| compound | symmetry | case | theory | remark | result | experimental value |
|---|---|---|---|---|---|---|
| C6H12N2Te4Sn | C2/c | - | HISS+SOC | - | calculated energy gap 2.34 eV | - |
| Li4TiS4 | #121 | - | PET-OMAD-S (machine-learned potential) | - | bulk elastic modulus 26 GPa | - |
| BaCaCo2O8 | C2 | on the lattice of BaCaIr2O8 | r2SCAN meta-GGA | - | magnetic moment per atom 0.17 Bohr magnetons per atom | - |
| Rb4KH5 | #166 | - | PBEsol+D3 | doubtful: it includes the strain energy of another functional's geometry | ΔEf -0.33 eV atom⁻¹ | - |
| In3AsSb2 | #8 | - | HSE06 hybrid DFT | - | electronic DOS in a window of about ±0.2 eV centered on the Fermi energy 0.341 states/eV per atom | - |
| W6Cu7 | #166 | - | HSE06 hybrid DFT | doubtful: it includes the strain energy of another functional's geometry | ΔEf 0.39 eV atom⁻¹ | - |
| C10Br8N2 | P21/c | at 1 GPa | HSE06+D3(BJ) | - | calculated minimum direct energy gap 3.411 eV | - |
| La2LiAuIn4 | #38 | - | HLE17 | - | electronic DOS in a window of about ±0.2 eV centered on the Fermi energy 0.906 states/eV per atom | - |
| WV3O8 | #65 | (001) plane strained biaxially by -2% | r2SCAN meta-GGA | - | longest center-to-vertex distance in the W coordination polyhedron 1.927 Å; (001) out-of-plane strain 1.692 % | - |
| Mn2CoGe | F-43m | at 8 GPa | r2SCAN meta-GGA | doubtful | a-axis length 5.689 Å; theoretical density 8.709 g/cm³; mean nearest-neighbour distance 2.463 Å; distance from cobalt to the closest atom in its first coordination shell 2.463 Å; longest center-to-vertex distance in the Co coordination polyhedron 2.463 Å | Mn2CoGe (F-43m) at ambient pressure: a = 5.8 Å (polycrystal, powder XRD) |
| TaPt2Pd | #59 | (001) plane strained biaxially by +0.8% | SevenNet-l3i5 (machine-learned potential) | - | ΔE vs. the undeformed cell 1.834 meV per atom; mean in-plane normal stress in the tension-positive convention 2.266 GPa | - |
| MgMnO3 | Cmcm | on the lattice of MgVO3 | r2SCAN meta-GGA | - | magnetic moment per atom 0.60 Bohr magnetons per atom | - |
| Hf2GaC | #160 | - | DFT (PBEsol) | - | frequency of the lowest Γ-point optical mode (negative values denote imaginary frequencies) 101.2 1/cm | - |
| TiIrCuAl5 | #156 | - | r2SCAN meta-GGA | - | calculated energy gap 0.00 eV | - |
| MnNiZn6 | I4/mmm | at 12 GPa | r2SCAN meta-GGA | - | electronic DOS in a window of about ±0.4 eV centered on the Fermi energy 0.301 states/eV per atom; largest on-site spin moment 2.880 μB | - |
| BaScCuSe3 | Cmcm | - | r2SCAN meta-GGA | - | volume per atom 24.2 Å3/atom | - |
| Mg5BeSSe5 | #146 | - | DFT (PBEsol) | - | second-order elastic constant C13 37.65 GPa; second-order elastic constant C33 74.72 GPa; second-order elastic constant C44 16.91 GPa; ν (Hill average) 0.346; isotropic aggregate VP 4.856 km/s; S-wave velocity of the polycrystalline material 2.355 km/s | - |
| VSe | Cmcm | -1.5% uniaxial strain along [010] | HSE06 hybrid DFT | - | magnetic moment per atom 0.00 Bohr magnetons per atom | - |
| Y2AsPO6 | #160 | at the lattice parameters of Sc2AsPO6 | DFT-LDA | - | calculated minimum direct energy gap 3.612 eV | - |
| L12 TiAl3 | Pm-3m | +1.5% biaxial strain in the (001) plane, other dimensions held | DFT (PBEsol) | - | electronic DOS in a window of about ±0.2 eV centered on the Fermi energy 0.611 states/eV per atom; avg. Fermi velocity vF 5.100 10⁵ m/s; ΔE vs. the undeformed cell 5.074 meV per atom; mean in-plane normal stress in the tension-positive convention 3.752 GPa | - |
| La2MoO6 | I-42m | at 3 GPa | HSE06+BSE | - | reflectance R at λ = 589 nm 13.03 %; RI at 589 nm 2.130 | - |
| cubic TiLaO3 | #221 | - | PET-OMat-S (machine-learned potential) | - | volume per atom 12.4 Å3/atom | volume 12.05 Å³/atom (diffraction) |
| NiAs-type beryllium telluride | - | at p = 20 GPa | PET-OMAD-S (machine-learned potential) | - | volume per atom 15.5 Å3/atom | - |
| CaAgTeF | #129 | - | DFT (PBEsol) | without LO-TO splitting | top zone-centre optical mode 266 1/cm | - |